First-principles data

- zirconium diselenide (space group Pca2<sub>1</sub>, #29): PBE+D3(BJ) volume per atom 22.6 Å³/atom
- ordered InSb<sub>0.25</sub>As<sub>0.75</sub> (space group P3m1, #156), +1.6% biaxial strain in the (0001) plane: GFN1-xTB (tight binding) volume per atom 30.2 Å³/atom
- Al2PSb (space group P4/mmm), at 3 GPa: PBE volume per atom 19.6 Å³/atom
- Co<sub>6</sub>Ge<sub>3</sub>Si<sub>3</sub>Ti (space group P6mm, #183): PET-OMat-S (machine-learned potential) volume per atom 12.4 Å³/atom
- NiPb3P4 (space group I-42m), -1% biaxial strain in the (100) plane: MACE-MPA-0 (machine-learned potential) volume per atom 26.0 Å³/atom
- MnNPSn (space group P3m1, #156): MACE-MPA-0 (machine-learned potential) volume per atom 16.8 Å³/atom
- B2 RuAl (space group Pm-3m): PBEsol volume per atom 13.2 Å³/atom [expt.: volume = 13.39 Å³/atom (diffraction)]
- GePd<sub>3</sub>PtSi<sub>3</sub> (space group Pm, #6): MACE-MPA-0 (machine-learned potential) volume per atom 15.2 Å³/atom
- Pt3Ni4 (space group Cm), spins ferromagnetic: PBE volume per atom 13.1 Å³/atom
- CaF<sub>12</sub>Ni<sub>3</sub>Rb<sub>4</sub> (space group R-3m, #166): PBE+U volume per atom 16.3 Å³/atom
- CrN<sub>4</sub>NbTa<sub>2</sub> (space group P3m1, #156): AM05 (remark: doubtful) volume per atom 12.0 Å³/atom
- KLaO<sub>6</sub>Sn<sub>2</sub> (space group P4/mmm, #123): PBE volume per atom 13.9 Å³/atom
- AgAl<sub>4</sub>Co<sub>2</sub>Ni (space group Pmmm, #47), -1% uniaxial strain along [100]: PET-OMat-S (machine-learned potential) volume per atom 12.9 Å³/atom
- CGe<sub>3</sub>Si<sub>3</sub> (space group Cm, #8): PET-MAD-S 1.6 (machine-learned potential) volume per atom 18.0 Å³/atom
- MoS<sub>3</sub>SeW (space group P3m1, #156), -3% biaxial strain in the (0001) plane: SevenNet-l3i5+D3(BJ) (machine-learned potential) volume per atom 17.2 Å³/atom
- O<sub>6</sub>Pb<sub>2</sub>RuSb (space group P4/mmm, #123), at 4 GPa: MACE-MPA-0 (machine-learned potential) volume per atom 13.2 Å³/atom
- CoCuAl5 (space group Cm), -0.5% biaxial strain in the (010) plane: PET-OMat-S (machine-learned potential) volume per atom 14.2 Å³/atom
- Mg<sub>2</sub>O<sub>6</sub>SiSn (space group R3, #146): PBE volume per atom 10.3 Å³/atom
- CoFeNi<sub>6</sub> (space group R-3m, #166): PBEsol volume per atom 10.6 Å³/atom
- SiO2 (space group Ima2), +1.6% biaxial strain in the (001) plane: non-SCC DFTB (tight binding) volume per atom 17.4 Å³/atom [expt.: unstrained SiO2 (P3221): volume = 12.57 Å³/atom (diffraction)]
- strontium cerate (space group P3m1, #156), -1% biaxial strain in the (0001) plane: r2SCAN volume per atom 15.2 Å³/atom
- BiGaGe<sub>2</sub>Te<sub>5</sub> (space group P3m1, #156): LDA volume per atom 27.5 Å³/atom
- Mg2STe (space group Cm): PET-OMat-S (machine-learned potential) volume per atom 28.2 Å³/atom
- Hf<sub>2</sub>MoN<sub>3</sub> (space group P-3m1, #164): WC volume per atom 11.0 Å³/atom
- AuFeV<sub>2</sub> (space group P4/mmm, #123), at 4 GPa: PBEsol volume per atom 13.1 Å³/atom
- Cs2FI (space group R-3m), at 3 GPa: PBE volume per atom 35.6 Å³/atom
- AgF<sub>4</sub>Y (space group R-3m, #166): SevenNet-0 (machine-learned potential) volume per atom 15.5 Å³/atom
- ordered Al<sub>0.75</sub>Ga<sub>0.25</sub>Te (space group I422, #97), at 6 GPa: PET-MAD-S 1.6 (machine-learned potential) volume per atom 24.3 Å³/atom
- ordered Ge<sub>0.8</sub>Sn<sub>0.2</sub> (space group I-4m2, #119): PBE volume per atom 26.3 Å³/atom
- AlB<sub>2</sub>GaN<sub>4</sub> (space group P-42m, #111): PBEsol volume per atom 8.2 Å³/atom
- barium iron niobate (space group P4/mmm, #123), -1.5% biaxial strain in the (001) plane: PET-OMat-S (machine-learned potential) (remark: not the ground state) volume per atom 13.8 Å³/atom
- defect chalcopyrite cadmium indium telluride: PET-OMAD-S (machine-learned potential) volume per atom 34.4 Å³/atom [expt.: volume = 34.10 Å³/atom (diffraction)]